- tetragonal SrHfO$_3$: PBEsol calculated minimum direct band gap 4.144 eV; vs expt.: SrHfO3 (Pnma): band gap 6.1 eV (film, spectroscopic ellipsometry)
- MoPI (space group P63mc), sheet, 2 layers: r²SCAN (remark: doubtful) WF 5.32 eV
- alpha-TiNI, two-dimensional structure, 1L: PBE+D3(BJ) formation energy per atom -1.30 eV/atom
- cubic Laves phase HfMo$_2$, Nb$_{\mathrm{Hf}}$, site fraction 1/8: r²SCAN (remark: doubtful: it includes the strain energy of another functional's geometry) substitutional energy 0.61 eV